{"formula": "24R-SiC", "sg": "R3m, No. 160", "case": "+2% biaxial strain in the (0001) plane", "xc": "vdW-DF", "electron effective mass m* [m₀]": 0.45, "experiment": "unstrained SiC (phase not stated): electron mass = 0.6 m_e (mean value)"}
{"formula": "HfZrGe2O8", "sg": "P2, No. 3", "case": "+1% biaxial strain in the (100) plane", "xc": "DFT-r2SCAN", "cell volume per atom [Å³/atom]": 12}
{"formula": "WSi2", "sg": "Fm-3m, No. 225", "xc": "DFT (LDA)", "density of states within about 0.2 eV of the Fermi energy [states/eV per atom]": 0.732, "E − E(P6222) [meV/atom]": 837.0}
{"formula": "ordered Mg0.5Zn0.5O", "sg": "Ima2, No. 46", "case": "+0.75% uniaxial strain along [010]", "xc": "DFT-PBEsol", "hole eff. mass (directional harmonic avg.) [m₀]": 0.779, "strain energy Es [meV/atom]": 0.212, "uniaxial stress (+ tensile, − compressive) [GPa]": 0.847}
{"formula": "Ni", "sg": "Im-3m, No. 229", "case": "at 10 GPa", "xc": "WC", "density of states within about 0.2 eV of the Fermi energy [states/eV per atom]": 1.709, "average band velocity magnitude at EF [10⁵ m/s]": 3.100}
{"formula": "ordered Sn0.75Ge0.25O2", "sg": "C2/m, No. 12", "case": "+3% biaxial strain in the (001) plane", "xc": "DFT-PBE", "electron effective mass m* [m₀]": 0.14}
{"formula": "CsCl-type LiMg", "xc": "AM05", "calculated band-gap energy [eV]": 0.0}
{"formula": "Sb2AlP2As", "sg": "P3m1", "xc": "DFT-PBEsol", "remark": "doubtful: it includes the strain energy of another functional's geometry", "enthalpy of formation [eV per atom]": 0.0}
{"formula": "ZrSSe", "sg": "C2/m", "case": "+1.5% uniaxial strain along [010], other dimensions held", "xc": "PET-OMat-S+D3(BJ) (machine-learned potential)", "remark": "without LO-TO splitting", "highest Γ-point phonon frequency [1/cm]": 310}
{"formula": "c-Si", "xc": "PET-OMAD-S (machine-learned potential)", "cell volume per atom [Å³/atom]": 20, "experiment": "volume = 20.02 Å³/atom (diffraction)"}
{"formula": "ordered In1.5Al0.5O3", "sg": "Cm, No. 8", "xc": "DFT-PBEsol", "electron effective mass m* [m₀]": 0.19}
{"formula": "Sc2In2GaN5", "sg": "R3m, No. 160", "xc": "MACE-MPA-0 (machine-learned potential)", "lowest ω_opt(Γ) (< 0 if imaginary) [1/cm]": 71.38}
{"formula": "brucite-type H2NiO2", "case": "started as P-3m1", "xc": "DFT (LDA)", "remark": "doubtful: it includes the strain energy of another functional's geometry", "enthalpy of formation [eV per atom]": -1.0, "experiment": "formation enthalpy = -529.7 kJ/mol, or -1.098 eV/atom (298 K)"}
{"formula": "rocksalt LiCl", "sg": "Fm-3m, No. 225", "case": "-2% biaxial strain in the (110) plane", "xc": "DFT-r2SCAN", "strain energy Es [meV/atom]": 3.539, "mean in-plane stress σ∥ (positive = tensile) [GPa]": -1.679}
{"formula": "Rb2CdHfSe4", "sg": "P-6m2, No. 187", "xc": "PET-OMAD-S (machine-learned potential)", "elastic stiffness c11 [GPa]": 40.91, "elastic stiffness c12 [GPa]": 41.34, "elastic stiffness c13 [GPa]": 11.99, "elastic stiffness c33 [GPa]": 14.30, "elastic stiffness c44 [GPa]": 8.60}
{"formula": "ordered CdS0.75Se0.25", "sg": "Pm, No. 6", "xc": "DFT (LDA)", "electron effective mass m* [m₀]": 0.10}